First-principles data

Compound  Space group  Case  Functional  Remark  Volume per atom [Å3/atom]  experimental value
β-LiAl  Fd-3m  external pressure of 5 GPa  RPBE  -  15.0  -
2H-SnS2  P-3m1  -0.75% biaxial strain in the (0001) plane  r²SCAN+rVV10  -  22.8  -
Ba2Mg4Bi3As  Cm  -  PET-OMAD-S (machine-learned potential)  -  31.6  -
YCuAs2  P4/nmm  -  LDA  -  17.6  volume 18.67 Å³/atom (293 K, diffraction)
B2 ZnY  Pm-3m  -  r²SCAN  -  22.7  volume 22.56 Å³/atom (diffraction)
alpha-Zr2N2S  -  -  MS2  -  14.5  volume 14.43 Å³/atom (diffraction)
3C-SiC  -  -  r²SCAN  -  10.4  volume 10.35 Å³/atom (diffraction)
Cr3W  Fm-3m  -  PET-OMAD-S (machine-learned potential)  -  12.4  -
half-Heusler HfNiSn  F-43m  -  LDA  -  18.0  volume 18.77 Å³/atom (diffraction)
sphalerite (ZnS)  -  (001) plane strained biaxially by +3%  PET-OMat-S (machine-learned potential)  -  20.7  unstrained ZnS (F-43m): volume 19.84 Å³/atom (diffraction)
GaBAs2  P-4m2  ε_[110] = -1.2%, uniaxial  PBEsol  -  17.8  -
zinc-blende AlAs  F-43m  external pressure of 4 GPa  PET-MAD-S 1.6+D3(BJ) (machine-learned potential)  -  21.5  AlAs (F-43m) at ambient pressure: volume 22.67 Å³/atom (diffraction)
antifluorite Li2S  -  -  PBEsol  doubtful  15.4  volume 15.62 Å³/atom (diffraction)
TaRuAl2  I-4m2  -  r²SCAN+SOC  -  15.1  -
fcc Cu  -  external pressure of 3 GPa  PET-OMAD-S (machine-learned potential)  -  11.1  Cu (Fm-3m) at ambient pressure: volume 11.81 Å³/atom (diffraction)
TaWNbRu  F-43m  -  r²SCAN  -  16.1  -
YHg  Pm-3m  -  PBEsol  -  24.6  volume 24.92 Å³/atom (diffraction)
HfNbN2  P-6m2  -  PBEsol  -  10.9  -
stannite-type Cu2CdSnTe4  -  -  r²SCAN  -  30.3  -
Ga3P2Sb  I-4m2  -  r²SCAN+rVV10  -  22.7  -
TiMoN2  Imm2  (001) plane strained biaxially by -1.6%  PBE  -  9.6  -
ordered Zn0.5Hg0.5Se  P3m1  -  PBE+D3(BJ)  -  26.2  -
NaAlGe  P4/nmm  -  optB88-vdW  -  21.7  volume 21.46 Å³/atom (diffraction)
B1 MgS  -  -  PBE+D3(BJ)  -  17.1  volume 17.61 Å³/atom (diffraction)
wurtzite CdS  P6_3mc  -  PET-OMat-S+D3(BJ) (machine-learned potential)  -  25.2  volume 25.12 Å³/atom (diffraction)
Rh  Fm-3m  -  LDA  -  13.3  volume 13.75 Å³/atom (diffraction)
Ti4CN3  P4/mmm  -  r²SCAN  -  9.6  -
B3 BeTe  -  ε_[111] = +1%, uniaxial  CHGNet 0.3.0 (machine-learned potential)  -  22.6  -
B2 CoAl  Pm-3m  -  PBE  -  11.6  -
BaAu2  P6/mmm  (10-10) plane strained biaxially by -0.5%  MACE-MPA-0 (machine-learned potential)  -  29.4  unstrained BaAu2 (P6/mmm): volume 27.44 Å³/atom (diffraction)
α-NbPd3  -  -  PET-OMAD-S (machine-learned potential)  -  15.0  volume 15.01 Å³/atom (diffraction)
D022 NbAl3  -  -  r²SCAN  -  15.8  -